Task: estimate the r2SCAN result for orthorhombic O4 Ti1 V1 (Cmmm).
Answer: N(E) within ~0.2 eV of EF 0.445 states/eV per atom, electron spin polarization in an energy window around EF 100 % and maximum site-projected spin moment 1.015 μB

Q: What does PBE give for monoclinic B3 C1 Ti4 (Pm) (+2.4% biaxial strain parallel to (001))?
A: The lattice parameter a is 4.646 Å, the cell parameter along the b axis is 3.056 Å, the c is 5.997 Å, the density is 4.601 g cm⁻³, the average nearest-neighbour interatomic distance is 2.064 Å and the smallest first-neighbour distance of boron is 1.786 Å.

Task: estimate the SevenNet-0 (machine-learned potential) result for GaAl4P4As (R3m).
Answer: V/N 21.3 Å³ per atom

Task: estimate the PBE result for monoclinic Ge1 O7 Si1 Y2 (Pm) (+2% biaxial strain parallel to (001)).
Answer: longest Y bond length in the first coordination shell 2.532 Å and out-of-plane strain normal to (001) -1.349 %

Experiment gives LaCl3 (P63/m) a band gap of 7.0 eV.
Task: estimate the PBEsol result for hexagonal lanthanum chloride.
Answer: calculated minimum direct band gap 3.818 eV

Task: estimate the r2SCAN result for tetragonal C2 Mo1 Si1 (P-4m2) (+3% biaxial strain parallel to (001)).
Answer: V/N 12.1 Å³ per atom

Task: estimate the SCAN result for trigonal C1 N1 Ta1 Zr1 (P3m1).
Answer: N(E) within ~0.2 eV of EF 0.661 states/eV per atom and mean Fermi speed 2.991 10⁵ m/s

Q: What does rev-vdW-DF2 give for hexagonal Nb1 S2 Se2 W1 (P-6m2) (lattice fixed to that of ReWS2Se2)?
A: The DOS at the Fermi level is 0.869 states/eV per atom.